* BiNaO2 [P2_1/m]: HSE06@PBE theoretical band-gap energy 2.55 eV
* AlGaAsSb [P3m1]: PET-MAD-S 1.6 (machine-learned potential) B0 56 GPa
* SnIn6Au2 [P-3m1], under biaxial strain of +2.4% in the (0001) plane: PBEsol (remark: doubtful) DOS within ~0.4 eV of EF 0.348 states/eV per atom, E_strained − E_unstrained 8.578 meV atom⁻¹
* L12 Pt3Mn [Pm-3m]: MACE-MPA-0 (machine-learned potential) arithmetic mean of the Voigt and Reuss shear moduli 91.05 GPa, Young's modulus E in the Hill approximation 242.6 GPa, single-crystal elastic constant C11 328.1 GPa, single-crystal elastic constant C12 197.6 GPa, single-crystal elastic constant C44 113.8 GPa, polycrystalline Poisson's ratio ν (Hill average) 0.332
* Ni2PtCoRu4 [P4/mmm]: MACE-MPA-0 (machine-learned potential) arithmetic mean of the Voigt and Reuss shear moduli 127.7 GPa, Young's modulus E in the Hill approximation 332.1 GPa, single-crystal elastic constant C11 407.8 GPa, single-crystal elastic constant C12 201.0 GPa, single-crystal elastic constant C13 220.3 GPa, single-crystal elastic constant C33 395.5 GPa
* rock-salt CdS [Fm-3m], under biaxial strain of +4.5% in the (001) plane: PBEsol (remark: without LO-TO splitting) highest-frequency Γ mode without LO–TO splitting 213 cm-1 [observed: CdS (F-43m): highest zone-centre phonon 246 cm⁻¹ (film, 4.1 nm, 100 K, in situ resonant Raman)]
* Hf3Ti3Al6C10 [P3m1], at 10 GPa: PBE DOS within ~0.4 eV of EF 0.113 states/eV per atom
* NbTa5N6 [Imm2]: PBE enthalpy of formation -1.18 eV per atom
* MgZnSc4O8 [F-43m], -1.2% uniaxial strain along [001]: GLLB-SC orientationally averaged effective hole mass (harmonic average) 1.279 mₑ
* Mn3Pt [Pm-3m]: PBE DOS within ~0.2 eV of EF 1.188 states/eV per atom, spin polarization near EF 16.60 %, largest local magnetic moment (spin contribution) 0.708 μ_B [observed: ordered moment 3 μB (cubic, for Mn, 77 K)]
* Pb4C3Ge [P-43m]: r2SCAN DOS within ~0.2 eV of EF 0.139 states/eV per atom, arithmetic mean of the Voigt and Reuss shear moduli 36.86 GPa, Young's modulus E in the Hill approximation 94.33 GPa, single-crystal elastic constant C11 106.7 GPa, single-crystal elastic constant C12 53.63 GPa, single-crystal elastic constant C44 45.91 GPa
* ordered Si0.5Ge0.5 [I-4m2], uniaxial strain ∥ [110]: +3%, transverse dimensions constant: Tersoff (force field) lowest optical-branch frequency at the BZ center (negative for an imaginary mode) 141.7 cm-1